Simulation summary

V3CuO8 (C2/m), (010) biaxial strain, ε = -1%
functional: GGA-PBEsol
remark: doubtful: the result may have an error that comes from the set-up or the analysis
net magnetization: 0.0 Bohr magnetons per atom

Ga2S2Te (Immm)
functional: GGA-PBEsol
enthalpy of formation: -0.3 eV/atom

A15 V3Si, uniaxial [110] strain of +1%
functional: GGA-PBEsol
atomic volume: 13 Å³ per atom
measured: unstrained V3Si (Pm-3n): volume = 13.15 Å³/atom (diffraction)

B19 AuTi martensite
functional: GGA-PBEsol
distance from titanium to the furthest atom in its first coordination sphere: 2.928 Å

In4Gd (P21/m)
functional: HSEsol
net magnetization: 1.5 Bohr magnetons per atom

NaLiRaSnS4 (I-4)
functional: r²SCAN
atomic volume: 26 Å³ per atom

InBNSb (P3m1)
functional: r²SCAN
atomic volume: 17 Å³ per atom

Zn2Hg2PbSe5 (R3m)
functional: DFT-LDA
atomic volume: 27 Å³ per atom

MgGa2Te4 (Ama2)
functional: HSE
remark: doubtful: it includes the strain energy of another functional's geometry
total-energy difference E − E(ordered I-42m): 7.566 meV/atom

antifluorite Mg2C, +2% [111] uniaxial strain, lateral dimensions fixed
functional: PET-OMat-S (machine-learned potential)
energy relative to the unstrained structure: 1.942 meV/atom
uniaxial stress (tension positive): 2.290 GPa

Al5Co2Sc (I4/mmm)
functional: PET-OMat-S (machine-learned potential)
enthalpy of formation: -0.5 eV/atom

InAu (P21/m)
functional: r²SCAN
N(E) within ~0.2 eV of E_F: 0.269 states/eV per atom
mean magnitude of the group velocity on the Fermi surface: 11.78 10⁵ m/s